InSb3Se4S2, two-dimensional crystal; DFT (PBE) (remark: doubtful); EA 4.55 eV
In2AlP2As [#156], (11-20) facet, film thickness 8.3 Å; revTPSS; EA 3.93 eV
CdCl2-type nickel iodide, two-dimensional crystal, 1-layer; rev-vdW-DF2 (remark: not the ground state); EA 5.12 eV
GeH, neutral Ge vacancy in a sheet, 36-atom cell; rSCAN; EA 4.72 eV
CdBe4S3Se2 [#160], (11-20) facet, film thickness 5.4 Å; HSE06 hybrid DFT; EA 3.37 eV
magnesium chromate [#141], (110) facet, film thickness 7.0 Å; DFT (PBEsol) (remark: doubtful); EA 5.72 eV
Ga2AlN3 [#71], (010) facet, film thickness 8.3 Å; LAK; EA 2.97 eV
Pb4SnSe4Te [R3m], (11-20) surface, 8.7 Å film; WC; EA 3.74 eV
LaYO2I2 [Imma], sheet, 2 layers; r2SCAN+D3(BJ); EA 2.59 eV
GeSiO4 [#7], (010) facet, film thickness 7.1 Å; DFT (PBEsol); EA 4.91 eV
Al2GeSiO7 [#8], (010) facet, film thickness 3.9 Å; DFT-LDA (remark: doubtful: the cell's symmetry or starting geometry may have kept it from a lower structure); EA 4.83 eV
HfSSe [#156], two-dimensional crystal, number of layers: 3; HSE06 hybrid DFT (remark: doubtful); EA 4.91 eV
CoIrCl6, sheet; HSE06 hybrid DFT; EA 5.04 eV
SnGeHf2O6, sheet; PBE0@PBE (remark: doubtful); EA 1.89 eV
antifluorite Li2Se [Fm-3m], (111) surface, 17.4 Å film; r2SCAN meta-GGA; EA 1.07 eV
gallium telluride [#160], two-dimensional crystal, number of layers: 2; HSE06@PBE (remark: doubtful); EA 3.77 eV
MgZn4O5 [#12], (100) facet, film thickness 13.0 Å; r2SCAN+D4; EA 4.74 eV; vs measured: Zn0.8Mg0.2O (P63mc): electron affinity = 3.7 eV (film, UPS and UV-vis Tauc gap)
zirconia [#29], (100) facet, film thickness 7.9 Å; r2SCAN meta-GGA; EA 3.58 eV; vs measured: ZrO2 (phase not stated): electron affinity = 2.07 eV
Ir2SbAsS2 [#4], (001) facet, film thickness 11.8 Å; HSE06@PBE; EA 4.39 eV
cadmium pyrovanadate [#12], (110) facet, film thickness 10.9 Å; DFT (PBEsol); EA 4.64 eV
Si2CN4 [#41], (100) facet, film thickness 13.8 Å; DFT (PBEsol); EA 2.90 eV
orthorhombic dicalcium germanide, (010) facet, film thickness 7.2 Å; r2SCAN meta-GGA; EA 3.02 eV
Zn2CdS3 [Cmc21], (100) surface, 11.9 Å film; DFT (PBE); EA 4.10 eV
rhombohedral germanium telluride, (11-20) facet, film thickness 16.9 Å; DFT-LDA; EA 4.41 eV; vs measured: GeTe (R3m): electron affinity = 4.2 eV (2e+20 carriers per cm³, from Al-Al2O3-GeTe junction, tunnelling)